Compound, Symmetry, Case, Functional, Remark, Result, experiment
MgZn4Se2Te3, No. 119, "ε = +2.4% along [001], all other strain components zero", SevenNet-l3i5 (machine-learned potential), -, strain energy 2.922 meV atom⁻¹; σ_uniaxial (tensile > 0) 1.403 GPa, -
ZnAl2Se4 (zinc aluminum selenide), No. 121, "biaxial ε∥ = -1%, (110) plane", PBEsol+U, -, theoretical bandgap 2.01 eV, "unstrained ZnAl2Se4 (I-4): band gap = 3.52 eV (13 K, optical energy gap)"
MgCdZn2S4, No. 160, -, r2SCAN, -, ρ_calc 3.782 g/cc; average distance from each atom to its closest neighbor 2.384 Å; a-axis lattice constant 3.931 Å; unit-cell parameter c 38.95 Å; mean S-site bond distance (CN = 4) 2.419 Å, -
Rb2NaInI4, No. 10, "biaxial ε∥ = -1.5%, (100) plane", HSE06, -, theoretical Eg^dir 3.579 eV, -
Ba3GeS2O3, No. 160, -, r2SCAN, -, ρ_calc 4.535 g/cc; average distance from each atom to its closest neighbor 2.261 Å; a-axis lattice constant 8.327 Å; unit-cell parameter c 10.91 Å; mean nearest-neighbour (NN) separation for oxygen 1.776 Å; mean nearest-neighbour (NN) separation for sulfur 2.614 Å, -
Sr2Ga2Al2TeS7, No. 8, +1.2% uniaxial deformation along [100], PBEsol, -, strain energy 0.505 meV atom⁻¹; σ_uniaxial (tensile > 0) 0.558 GPa, -
Sr2SnTe3, C2/m, -, PBEsol, doubtful, mean clamped-ion dielectric constant 9.527; long-wavelength refractive index n∞ averaged over polarisation directions 3.087, -
YMn2Zn, No. 160, -, PBEsol, -, magnetization M 0.00 μB/atom, -
NbMnRuIr, F-43m, +0.5% biaxial strain in the (111) plane, r2SCAN, -, magnetization M 1.22 μB/atom, -
VGeSb, No. 107, using the VGeAs cell parameters, HSEsol, without LO-TO splitting, highest optical phonon frequency at Γ 329 cm-1, -
Co4Rh, No. 87, "biaxial ε∥ = +1%, (001) plane", SevenNet-l3i5 (machine-learned potential), without LO-TO splitting, highest optical phonon frequency at Γ 260 cm-1, -
Mg4RhNi, No. 97, -, HSE06, -, mean density of states in a window of roughly ±0.4 eV centred on EF 0.328 states/eV per atom, -
SnGeSe3, No. 148, -, PBEsol, -, cell volume per atom 24.4 Å3/atom, -
ZrCoZnIn, F-43m, -, SevenNet-l3i5 (machine-learned potential), -, longitudinal wave velocity of the polycrystalline aggregate 4.265 km/s; S-wave velocity of the polycrystalline material 1.506 km/s; elastic Debye temperature θD 200.3 K, -
Mg2Zn4Se3Te3, P3m1, -, r2SCAN+rVV10, -, E_f -0.82 eV per atom, -
Ta2Cr, No. 129, -, PET-OMat-S (machine-learned potential), -, compression modulus 198 GPa, -
L12 VCo3, -, -, r2SCAN, -, cell volume per atom 10.5 Å3/atom, VCo3 (P6/mmm): volume = 11.21 Å³/atom (diffraction)
CaPdF6, No. 225, "biaxial ε∥ = +1%, (111) plane", vdW-DF-cx, -, "strain energy 0.408 meV atom⁻¹; average in-plane normal stress (+ tensile, − compressive) 0.312 GPa", -
ZrAuAl, No. 187, -, r2SCAN+SOC, -, E_f -0.73 eV per atom, -
Cu6InSb, No. 187, -, PBEsol, without LO-TO splitting, highest optical phonon frequency at Γ 224 cm-1, -
Ti4Zr4Bi3Sb, No. 38, -, r2SCAN, -, average nearest-neighbor distance around Sb (CN = 9) 2.977 Å, -
NaCuHgSnS4, No. 82, -, HSE06, -, electron band mass 0.18 m₀, -
TiOs2Pb, Fm-3m, -, PBEsol, without LO-TO splitting, highest optical phonon frequency at Γ 191 cm-1, -
LiRuBr4, No. 82, -, AM05, doubtful, mh* (harmonic average over directions) 2.490 m₀, -
AgBTe2, C2/m, -, r2SCAN, without LO-TO splitting, highest optical phonon frequency at Γ 979 cm-1, -
Sc2MoZn, P4/mmm, -, PBEsol, -, softest optical mode frequency at q = 0 (negative if unstable) 112.0 cm-1, -
ordered Sc0.5In0.5N, No. 160, +0.75% uniaxial deformation along [0001], PBEsol on HSE06 bands+SOC, -, "electron mobility (directional average, 300 K) 918.4 cm2/V·s; μn (∥ stress, 300 K) 719.1 cm2/V·s; average electron mobility perpendicular to the stress at 300 K 1018 cm2/V·s; hole mobility at 300 K averaged over x, y and z 27.45 cm2/V·s; hole mobility along the stress direction at 300 K 4.861 cm2/V·s; mean transverse hole mobility μh (⊥ loading axis, T = 300 K) 38.74 cm2/V·s", -
Ta4NbBi, No. 38, -, LDA, -, mean density of states in a window of roughly ±0.4 eV centred on EF 0.758 states/eV per atom, -
GaNbO4 (gallium orthoniobate), No. 119, -, DD-r2SCANH, -, theoretical Eg^dir 4.077 eV, -
full-Heusler NbFe2Al, Fm-3m, -2% biaxial strain in the (110) plane, HSE06, -, theoretical bandgap 0.87 eV, -
RuNi2AgAl4, P4/mmm, -, rev-vdW-DF2, -, mean density of states in a window of roughly ±0.2 eV centred on EF 0.484 states/eV per atom, -
Ta2HfW3, Cmmm, -, PBEsol, -, resistivity ρ at 300 K 14.0 μΩ-cm, -